First-principles data

According to HSE06, HfSe2 (I-42d) has a theoretical energy band gap of 2.67 eV. In experiments on HfSe2 (1T), the band gap is 1.1 eV (indirect).

According to PBEsol+DMFT, BCoLaN (P4/nmm) has a theoretical energy band gap of 0.00 eV.

According to PBEsol+DMFT, stannite Cu2MnSnS4 (I-42m) (+1% biaxial strain in the (110) plane) has a theoretical energy band gap of 0.58 eV. Experimentally, unstrained Cu2MnSnS4 (stannite, I-42m) has a band gap of 1.59 eV (direct).

At the mBJ level, Cl2LiTl (Cmcm) (+3% (010) biaxial strain) shows a theoretical energy band gap of 4.59 eV.

According to r2SCAN, RuTe2 (Pa-3) (at 3 GPa) has a theoretical energy band gap of 0.23 eV. Experiment gives RuTe2 (Pa-3) at ambient pressure a band gap of 0.39 eV (single crystal, optical absorption).

At the LAK level, MnMoTa8 (P-1) shows a theoretical energy band gap of 0.00 eV.

According to HSE06+D3(BJ), SSe5Ti3 (P3m1) has a theoretical energy band gap of 0.00 eV.

At the vdW-DF3-opt2 level, LiSSb (P2_1/m) shows a theoretical energy band gap of 0.00 eV.

At the optB88-vdW level, In3IrMg3Ni2 (P-62m) shows a theoretical energy band gap of 0.00 eV.

According to LDA, AsGa4N2P (I-4) has a theoretical energy band gap of 1.01 eV.

At the LDA level, MoSTe (F-43m) shows a theoretical energy band gap of 0.00 eV.

At the HSE12s level, Ga3ScSe4Te2 (C2) shows a theoretical energy band gap of 0.00 eV.

According to LDA, As4Ba4CdZn (Cm) has a theoretical energy band gap of 0.30 eV.

According to HSEsol, N2Zn3 (C2/m) (remark: doubtful) has a theoretical energy band gap of 0.43 eV. Experimentally, N2Zn3 (anti-bixbyite, Ia-3) has an optical gap of 1.49 eV (direct; sputtered polycrystalline film with about 5 at.% oxygen, Tauc plot).

According to HSE06+D3(BJ), GaSe3Y (R3m) has a theoretical energy band gap of 1.14 eV.

According to DSH, GaLu3N6Y2 (P-6m2) has a theoretical energy band gap of 2.59 eV.